Computed values

With DFT (r2SCAN), we obtain for a neutral Pd vacancy in Ag2PdO2 (Immm) (35-atom cell) a mean outward shift of the defect site's first shell of neighbours of 0.255 Å and a largest shift of a host atom of 0.278 Å.

With MACE-MPA-0 (machine-learned potential), we obtain for a neutral Nb vacancy in Ta7Nb (Im-3m) (32-atom cell, Ta-rich) a defect formation energy of 3.04 eV.

With DFT (PBEsol), we obtain for Ni-site Pd (Pd_Ni) (next to 8 Ni and 4 Pt) in tetragonal FePt2Ni5 (#123) (with 20% palladium) a density of states within about 0.4 eV of the Fermi level of 1.217 states/eV per atom, a spin polarisation near the Fermi level of -34.75 %, a net spin moment of the cell of 6.303 μB and a largest spin moment on one atom of 2.918 μB.

With DFT (LDA), we obtain for a neutral Nb interstitial in NbZrO4 (P-4m2) (under -2.4% of biaxial strain in the (001) plane, 24-atom cell, from the pure elements) (remark: doubtful: it includes the strain energy of another functional's geometry) a defect formation energy of 3.20 eV.

Calculations on the (001) face of monoclinic ordered NiGe0.5Si0.5 (#11) (17.0 Å thick film) with DFT (PBEsol) yield a mean distance to the nearest neighbour of 2.288 Å, a distance between the film's outermost nuclei of 15.87 Å and a shortest distance between two atoms of 2.250 Å.

Calculations on a sheet of MoReS4 (Cm) (2 layers) with vdW-DF-cx yield a density of states within about 0.2 eV of the Fermi level of 0.465 states/eV per atom.

With DFT (r2SCAN), we obtain for a neutral O vacancy (site 2 of 6) in InGa3O6 (Cm) (30-atom cell, from the pure elements) (remark: doubtful: it includes the strain energy of another functional's geometry) a defect formation energy of 4.71 eV.

Calculations on the (100) face of ThCr2Si2-type BaNi2As2 (8.3 Å thick film) with DFT (PBEsol) yield a density of states within about 0.2 eV of the Fermi level of 0.870 states/eV per atom.

Calculations on Co-site Pd (Pd_Co) in D019 WCo3 (#194) (1/18 substitution) with DFT (PBEsol) yield a density of states within about 0.4 eV of the Fermi level of 0.824 states/eV per atom, a spin polarisation near the Fermi level of -6.59 %, a net spin moment of the cell of 4.404 μB and a largest spin moment on one atom of 0.343 μB.

Calculations on Se substituting for S in a sheet of TaS2 (1 in 24) with PET-OMAD-S (machine-learned potential) yield a substitution energy of 0.42 eV.

With DFT (LDA), we obtain for the (10-10) face of trigonal TiMoN2 (#164) (4.9 Å thick film) a work function of 4.61 eV.

With HSE06@PBE, we obtain for the (010) face of monoclinic AlB2N3 (#9) (4.0 Å thick film) a calculated band gap of 3.91 eV.

Calculations on orthorhombic ZnAs (#61) with DFT (PBE) yield a volume of 20.1 Å³ per atom. In the lab, it shows a volume of 19.49 Å³/atom (300 K, diffraction).

Calculations on cubic ordered Cd0.75Hg0.25Te (#221) with DFT (LDA) yield an energy of formation of -0.21 eV per atom.

With DFT (PBEsol), we obtain for the (001) face of monoclinic Al4GeO8 (#12) (15.1 Å thick film) an electron affinity of 4.60 eV.

With DFT (LDA), we obtain for orthorhombic Cs2SiCl3F3 (#42) a hole mass (harmonic mean over directions) of 1.136 m_e.

Calculations on trigonal Fe3Co3NiPd2 (#157) with PET-OMat-S (machine-learned potential) yield a volume of 12.3 Å³ per atom.

Calculations on alpha-SnO (P4/nmm) with vdW-DF-cx yield a volume of 17.9 Å³ per atom. When it is measured, the volume is 18.13 Å³/atom (296 K, diffraction).

With DFT (PBE), we obtain for the (11-20) surface of SiGe (R-3m) (6.0 Å film, hydrogen-capped) a surface energy relative to the bulk and H2 molecules of 0.230 J/m².

Calculations on the (11-20) face of α-GeTe (#160) (8.3 Å thick film) with DFT (PBE) yield an electron affinity of 3.91 eV. In experiments on GeTe (R3m), the electron affinity is 4.2 eV (2e+20 carriers per cm³, from Al-Al2O3-GeTe junction, tunnelling).

With r2SCAN+rVV10, we obtain for monoclinic Nb2Cr2CN (#11) a density of states within about 0.4 eV of the Fermi level of 0.422 states/eV per atom.

Calculations on a neutral Sr vacancy (V_Sr) in rhombohedral Sr2BN2Br (#166) (calculated in a cell of 24 atoms) with DFT (LDA) yield a net spin moment of the cell of 2 μB and a largest spin moment on one atom of 0.202 μB.

Calculations on a neutral O vacancy (V_O) in hexagonal LaAgO2 (#194) (calculated in a cell of 32 atoms) with DFT (PBEsol) yield a calculated widest gap near the Fermi level of 1.595 eV and a calculated gap between filled and empty levels of 1.595 eV.

Calculations on the (11-20) face of hexagonal AgAuIn2O4 (#187) (8.2 Å thick film) with DFT (PBEsol) yield a work function of 4.60 eV.

Calculations on S-site As (As_S) (site 1 of 5) in monoclinic ordered Mg0.4Zn0.6S (#8) (1/15 substitution) with DFT (PBEsol) yield a net spin moment of the cell of 1 μB and a largest spin moment on one atom of 0.257 μB.

With PBE+D3(BJ), we obtain for Br substituting for S (next to 3 Sb) in SbNbS4 (P-6m2) (1 in 16) (remark: doubtful) a density of states within about 0.4 eV of the Fermi level of 0.538 states/eV per atom.

Calculations on Ta-site Sb (Sb_Ta) in hexagonal TaSiC2 (#186) (with 25% antimony) with DFT (PBEsol) yield a density of states within about 0.4 eV of the Fermi level of 0.256 states/eV per atom.

With hybrid DFT (HSE06), we obtain for the (100) face of orthorhombic ordered In0.5Al0.5P (#31) (4.0 Å thick film) a calculated smallest direct gap of 2.993 eV. In the lab, In0.5Al0.5P (alloy, F-43m) shows a smallest direct gap of 2.61 eV (film, 6e+17 carriers per cm³, p-type cladding layer in laser structure, photoreflectance).

With HSE06@PBE, we obtain for Ga4Te2SeS (Pm) a calculated smallest direct gap of 1.178 eV.

With HSE06@PBE, we obtain for the (11-20) face of wurtzite CdS (#186) (6.2 Å thick film) an ionization potential of 6.73 eV. As measured, CdS (P63mc) has an ionisation energy of 7.26 eV (photoemission).

Calculations on monoclinic ordered W0.5Mo0.5Se0.25Te1.75 (#6) with r2SCAN+SOC yield a density of states within about 0.4 eV of the Fermi level of 0.249 states/eV per atom.

Calculations on the (010) surface of MgLa2TiO6 (P21/c) (8.4 Å film) with DFT (PBE) yield an electron affinity of 2.75 eV.